With vdW-DF, we obtain for SrPbSSe (P4/mmm) a formation energy of -1.58 eV/atom.
Calculations on tungsten trisulfide (P21/c) with vdW-DF2 (remark: doubtful: it includes the strain energy of another functional's geometry) yield a formation energy of -0.45 eV/atom.
With MACE-MPA-0 (machine-learned potential), we obtain for SrMg5 (P6/mmm) a formation energy of 0.01 eV/atom.
With MACE-MPA-0 (machine-learned potential), we obtain for In2 Mg6 O1 (P4/mmm) a formation energy of -0.59 eV/atom.
With HSE, we obtain for Au5 Mg1 Sr1 (I-4m2) (remark: doubtful: it includes the strain energy of another functional's geometry) a formation energy of -0.52 eV/atom.
With PET-OMat-S (machine-learned potential), we obtain for Mn2 Mo1 (I4/mmm) a formation energy of 0.11 eV/atom.
Calculations on Ag1 Rh2 Ti3 (P4/mmm) with r²SCAN+rVV10 yield a formation energy of -0.51 eV/atom.
With LDA, we obtain for zirconium trialuminide (P4/mmm) a formation energy of -0.18 eV/atom. In experiments on Al3Zr (I4/mmm), the formation enthalpy is -206 kJ/mol (at 298 K, by solution calorimetry).